Computed values

We ran optB86b-vdW on hexagonal close-packed nickel (remark: without LO-TO splitting) and found that its maximum zone-center phonon frequency (no LO-TO splitting) is 297 cm-1.

When La₂PdSi [Amm2, No. 38] (at the lattice parameters of La₂CuSi) is calculated with PBEsol, the λ_ep is 0.915 and the conduction-electron mean free path at 300 K is 1.952 nm.

When HfTaNbC₂ [Imm2, No. 44] (+2% biaxial strain in (001), no Poisson relaxation) is calculated with PBEsol, the D(E) averaged from about 0.2 eV below to about 0.2 eV above E_F is 0.328 states/eV per atom, the strain-induced change in total energy is 19.86 meV atom⁻¹ and the mean biaxial stress (tension positive) is 11.11 GPa.

We ran PBE0+SOC on Al₃B₂As₅ [R3m, No. 160] and found that its computed direct band gap is 1.823 eV.

We ran r2SCAN on SnGeSi4 [P3m1] (at 1 GPa) and found that its atomic volume is 22.5 A^3/atom.

We ran LDA on aluminium phosphide [I4mm, No. 107] and found that its atomic volume is 17.0 A^3/atom.

When LaHfSbO6 [P312] is calculated with DD-r²SCANH, the computed VBM–CBM gap is 6.38 eV.

We ran PBEsol on Hf₂Nb₃Mo [Cmmm, No. 65] and found that its compression modulus is 155 GPa.

When Hf4Ge4SeS3 [I4mm] is calculated with LDA (remark: doubtful), the D(E) averaged from about 0.4 eV below to about 0.4 eV above E_F is 0.122 states/eV per atom.

We ran MACE-MPA-0 (machine-learned potential) on Co9NiIr2 [P-62m] and found that its arithmetic mean of the Voigt and Reuss shear moduli is 105.8 GPa, its VRH Young's modulus is 274.8 GPa, its maximum zone-centre phonon frequency ω_max of the modelled cell is 251.8 cm-1, its ΔH_mix relative to Co₃Ni (P6̄m2) and Co₃Ir (P6̄m2) is -19.33 meV atom⁻¹, its isotropic Poisson ratio (VRH) is 0.298 and its longitudinal wave velocity of the polycrystalline aggregate is 5.648 km/s.

When MoAg₃ [Pmmm, No. 47] is calculated with HSE06, the computed VBM–CBM gap is 0.00 eV.

We ran PET-OMAD-S (machine-learned potential) on ScNiSn [F4̄3m, No. 216] and found that its compression modulus is 98 GPa.

Experimentally, Rb2TiBr6 (Fm-3m) has a formation enthalpy of -1517 kJ/mol. We ran LDA on rubidium hexabromotitanate(IV) [Fm3̄m, No. 225] (remark: doubtful: it includes the strain energy of another functional's geometry) and found that its E_f is -1.77 eV per atom.

When I₄BrCl [C2, No. 5] is calculated with HSE06+D3(BJ), the computed VBM–CBM gap is 1.81 eV.

We ran r2SCAN on B2NP [I-42d] (+2% uniaxial strain along [100], other dimensions held) and found that its average nearest-neighbor distance is 1.724 angstrom, its distance from boron to the closest atom in its first coordination shell is 1.650 angstrom and its distance from B to its farthest first-shell neighbor is 1.660 angstrom.

When Hf₃Sn [Pm3̄m, No. 221] is calculated with HISS (remark: without LO-TO splitting), the maximum zone-center phonon frequency (no LO-TO splitting) is 156 cm-1.

Experiment gives Ti (Im-3m) a volume of 17.68 Å³/atom (298 K, diffraction). We ran PET-MAD-S 1.6 (machine-learned potential) on titanium [Im3̄m, No. 229] and found that its atomic volume is 17.3 A^3/atom.

When HfNbO₄ [I4̄m2, No. 119] is calculated with MACE-MPA-0 (machine-learned potential), the E_f is -3.11 eV per atom.

We ran PBEsol on Sr₂MgP₂ [Cmc2₁, No. 36] and found that its static ε_r is 15.1.

We ran PBEsol on FeSnF₆ [R3̄, No. 148] (remark: without LO-TO splitting) and found that its maximum zone-center phonon frequency (no LO-TO splitting) is 482 cm-1.

We ran r2SCAN on NiIn₂ [I4/mcm, No. 140] (remark: doubtful) and found that its D(E) averaged from about 0.2 eV below to about 0.2 eV above E_F is 0.416 states/eV per atom.

When CsK₂OI [P4/mmm, No. 123] is calculated with PBEsol+D4 (remark: doubtful: the cell and its end members may not have kept one structure), the ΔH_mix relative to K₃OI (Pm3̄m) and Cs₃OI (Pm3̄m) is 20.27 meV atom⁻¹.

We ran PBEsol on ordered Ba₀.₅Sr₀.₅In₂O₄ [P3̄1m, No. 162] and found that its computed VBM–CBM gap is 1.11 eV.

When Zr3Cu [P4/mmm] is calculated with HSE06, the frequency of the lowest Γ-point optical mode (negative values denote imaginary frequencies) is 99.84 cm-1.

We ran SevenNet-0 (machine-learned potential) on DyTi₂Co₂ [I4/mmm, No. 139] (under uniaxial strain of +0.75% in the [100] direction) (remark: doubtful: it relaxed to a cell whose proportions differ from the given one's by over 8%) and found that its strain-induced change in total energy is 0.262 meV atom⁻¹ and its tension-positive uniaxial stress is 0.667 GPa.

We ran vdW-DF3-opt1 on SrPtTeO₆ [P312, No. 149] (biaxial ε_∥ = -4.5%, (0001) plane) and found that its computed VBM–CBM gap is 2.25 eV.

When potassium hexafluoroaurate(V) [R3̄, No. 148] is calculated with vdW-DF-C09, the frequency of the lowest Γ-point optical mode (negative values denote imaginary frequencies) is 102.8 cm-1.

Experimentally, unstrained BaSiF6 (R-3m) has a volume of 13.08 Å³/atom (diffraction). We ran r²SCAN+SOC on barium silicofluoride [R3̄m, No. 166] (under uniaxial strain of +2% in the [0001] direction) and found that its atomic volume is 13.2 A^3/atom.

We ran MACE-MPA-0 (machine-learned potential) on Ag₅Y [P4/mmm, No. 123] and found that its atomic volume is 20.1 A^3/atom.

When ordered Sn₀.₅Ge₀.₅C₂ [P3m1, No. 156] is calculated with HSE06, the computed VBM–CBM gap is 0.00 eV.

We ran HSE06 on FeCu₂In₄ [I4/mmm, No. 139] (remark: not the ground state) and found that its D(E) averaged from about 0.2 eV below to about 0.2 eV above E_F is 0.310 states/eV per atom, its spin polarization P close to the Fermi level is -7.02 % and its highest spin moment of any atom is 2.773 μB.

When Ba4CaTe5 [I4/mmm] is calculated with HSE06, the computed VBM–CBM gap is 2.24 eV.